First-principles data

Within PBEsol, BeZnS2 [P3m1] (+1% uniaxial strain along [0001]) is found to have an elastic constant C13 of 42.73 GPa, an elastic constant C33 of 188.1 GPa, an elastic constant C44 of 37.94 GPa, an energy relative to the unstrained cell of 0.789 meV/atom, a uniaxial stress, positive in tension of 1.713 GPa and a Poisson's ratio (Hill average) of 0.273. Within PBEsol, RbN3 [P4/mmm] is found to have an elastic constant C13 of 11.21 GPa, an elastic constant C33 of 70.92 GPa, an elastic constant C44 of 0.89 GPa and a Poisson's ratio (Hill average) of 0.375. In the lab, AlNi (Pm-3m) shows a Poisson's ratio of 0.313 (polycrystal, 295 K). AlNi [R3̄m] was studied in PBEsol, where its elastic constant C13 equals 92.38 GPa, its elastic constant C33 equals 352.1 GPa, its elastic constant C44 equals 68.91 GPa, its Poisson's ratio (Hill average) equals 0.313, its longitudinal speed of sound in a polycrystal equals 6.474 km/s and its transverse speed of sound in a polycrystal equals 3.379 km/s. In₂AlP₂Sb [I4̄m2] was studied in PBEsol, where its elastic constant C13 equals 48.91 GPa, its elastic constant C33 equals 82.37 GPa, its elastic constant C44 equals 34.23 GPa, its Poisson's ratio (Hill average) equals 0.301, its Vickers hardness (empirical estimate) equals 4.319 GPa and its longitudinal speed of sound in a polycrystal equals 4.650 km/s. Within PBEsol, AlNbRu₂ [P4/mmm] is found to have an elastic constant C13 of 155.6 GPa, an elastic constant C33 of 424.2 GPa, an elastic constant C44 of 107.6 GPa, a Drude plasma energy (mean over directions) of 3.917 eV, a Drude plasma energy (in the basal plane) of 4.447 eV and a Drude plasma energy (along c) of 2.544 eV. YAlN2 [P3m1] was studied in PBEsol, where its elastic constant C13 equals 113.5 GPa, its elastic constant C33 equals 205.5 GPa, its elastic constant C44 equals 35.03 GPa, its Poisson's ratio (Hill average) equals 0.360, its longitudinal speed of sound in a polycrystal equals 6.788 km/s and its transverse speed of sound in a polycrystal equals 3.179 km/s. Within r2SCAN, ScGaAlN₃ [P3m1] is found to have an elastic constant C13 of 91.99 GPa, an elastic constant C33 of 541.2 GPa, an elastic constant C44 of 127.9 GPa, a Poisson's ratio (Hill average) of 0.241, a longitudinal speed of sound in a polycrystal of 9.143 km/s and a transverse speed of sound in a polycrystal of 5.341 km/s. Ga₂AlP₂Sb [I4̄m2] was studied in LDA, where its elastic constant C13 equals 57.48 GPa, its elastic constant C33 equals 112.6 GPa, its elastic constant C44 equals 52.76 GPa, its Poisson's ratio (Hill average) equals 0.268, its Vickers hardness (empirical estimate) equals 6.427 GPa and its longitudinal speed of sound in a polycrystal equals 5.570 km/s.